Simulation summary

With MACE-MPA-0 (machine-learned potential), we obtain for Sn₃SiSe₈ [No. 71] a volume of 27 Å³ per atom.
Calculations on Fe5CoNi4 [C2/m] with PBEsol yield a density of states within about 0.2 eV of the Fermi level of 0.804 states/eV per atom, a spin polarisation near the Fermi level of -51.49 % and a largest spin moment on one atom of 2.647 μB.
Calculations on MgZn₃O₄ [No. 7] with rigid-ion Morse (force field) yield an energy relative to the Cc order of -0.278 meV/atom.
With GW (G₀W₀@PBE), we obtain for AlN (+1.6% biaxial strain parallel to (112̄0)) a computed band gap of 5.6 eV. Experiment gives unstrained AlN (P63mc) a band gap of 6.02 eV (298 K, direct).
With MACE-MPA-0 (machine-learned potential), we obtain for Ta₃NbRu₄ [No. 47] (under 1.5 GPa pressure) a volume of 16 Å³ per atom.
Calculations on CuCl [No. 141] with HSE06 yield a computed band gap of 2.7 eV. As measured, CuCl (F-43m) has a band gap of 3.4 eV (4 K).
Calculations on YSc4N5 [Immm] (+3% shear strain between [100] and [010]) with PET-OMAD-S (machine-learned potential) yield an energy relative to the unstrained cell of 4.987 meV/atom and a shear stress of 4.479 GPa.
Calculations on CdAlS₂Cl [No. 10] with LDA yield a bulk modulus of 51 GPa.
Calculations on SnSi₄C₅ [No. 160] (+3% biaxial strain parallel to (0001)) with HSE06 yield a computed band gap of 1.8 eV.
With GFN1-xTB (tight binding), we obtain for WMo₃S₆Se₂ [No. 8] (under 3 GPa pressure) (remark: doubtful: it relaxed to a cell whose proportions differ from the given one's by over 8%) a computed band gap of 1.3 eV.
Calculations on PdNi₂ [No. 71] (+2% biaxial strain parallel to (010)) with PBE yield a net moment of 0.6 μB per atom.
With MACE-MPA-0 (machine-learned potential), we obtain for SnSiC₂ [No. 156] (-2.25% biaxial strain parallel to (0001)) an energy relative to the unstrained cell of 14.08 meV/atom and a mean in-plane stress, positive in tension of -7.470 GPa.
Calculations on SiWO5 [I4mm] with HSE06@PBE yield a computed band gap of 3.5 eV.
Calculations on Sr₃GaNbO₇ [No. 107] with PBEsol yield a volume of 13 Å³ per atom.
With PBEsol, we obtain for NaLiV₂O₆ [No. 15] (+2% biaxial strain parallel to (001)) an energy relative to the unstrained cell of 1.193 meV/atom and a mean in-plane stress, positive in tension of 0.969 GPa.
With PBE, we obtain for CsCl-type AuLi (remark: doubtful) a mean Fermi velocity of 9.081 10⁵ m/s.